First-principles data

crystal & symmetry & theory & remark & result & lab value \\
\hline
monoclinic BaB$_2$S$_4$ & #14 & HSE06 hybrid DFT & - & computed least direct gap 3.66 eV; computed band gap with spin-orbit coupling 3.66 eV & - \\
SrIn2Te2Se2 & Cccm & r²SCAN+rVV10 & - & quadrupole coupling size (In) 83.8 MHz; highest NQR line (In) 13.1 MHz; field gradient Vzz (Te) -34.4 ×10²¹ V/m²; field gradient's asymmetry (Te) 0.48; field gradient Vzz (Se) -21.7 ×10²¹ V/m²; field gradient's asymmetry (Se) 0.12 & - \\
tetragonal V$_2$MnRu$_5$ & #139 & r2SCAN meta-GGA & - & mean Bader charge (V) 1.12 e; mean Bader charge (Mn) 0.48 e; mean Bader charge (Ru) -0.54 e & - \\
orthorhombic CaCrO$_4$ & #63 & r2SCAN meta-GGA & - & gap slope with pressure 9.5 meV/GPa; computed gap slope with log volume -0.39 eV; computed least direct gap slope with log volume -0.61 eV; hydrostatic bulk modulus 40.5 GPa & CaCrO4 (I41/amd): bulk modulus 103.7 GPa (powder, energy-dispersive X-ray diffraction in a diamond anvil cell) \\
tetragonal RbBaPaO$_4$ & #107 & r²SCAN shifted to the HSE06 gap & - & onset of direct absorption at 1 per μm 5.51 eV; computed onset above band gap 0.30 eV; onset of direct absorption at 10 per μm 6.18 eV; direct absorption at 589 nm 0.00 per μm; efficiency of an ideal solar cell 0.5 μm thick by direct absorption 0.0 % & - \\
Cr2PaTiO8 & I-4m2 & r²SCAN+U & - & formation energy -2.73 eV/atom & - \\
monoclinic Ca$_3$(SeO$_4$)(TeO$_3$)$_2$ & #4 & r2SCAN meta-GGA & - & hole mass (along b) 3.5 m_e; hole mass (at 5° from the normal to the ab plane) 9.5 m_e; hole mass (at 5° from a) 30 m_e & - \\
monoclinic Tl$_2$Ce$_2$NpS$_6$ & #12 & HSE06 hybrid DFT & - & computed least direct gap 2.10 eV & - \\
SmFeSi & P4/nmm & r2SCAN meta-GGA & - & absorption of a small sphere in water (400 to 700 nm) 18 μm²/μm³; absorption of a small sphere in water (700 to 1350 nm) 6.8 μm²/μm³ & - \\
orthorhombic C$_4$H$_8$BrNO$_2$ & #19 & r²SCAN+rVV10 shifted to the HSE06 gap & - & refractive index at long wavelengths 1.64; electronic permittivity 2.70; refractive index at 589 nm 1.66; birefringence at long wavelengths 0.047; birefringence at 589 nm 0.049; Abbe number 51 & - \\
cubic MnNiCuGa & #216 & r2SCAN meta-GGA & metallic, and in good metals electrons carry most of the heat & bulk over shear modulus 3.14; longitudinal sound speed 5.04 km/s; transverse sound speed 2.38 km/s; mean sound speed 2.68 km/s; Debye temperature 345 K; minimum lattice thermal conductivity 1.0 W/(m K) & - \\
triclinic SrCaSmBiO$_6$ & #2 & r2SCAN meta-GGA & - & electron density of states mass 0.64 m_e; effective density of conduction states at 300 K 1.3e+19 per cm³; distance to the next conduction band 0.07 eV; hole mass 2.8 m_e; hole density of states mass 5.0 m_e; effective density of valence states at 300 K 2.8e+20 per cm³ & - \\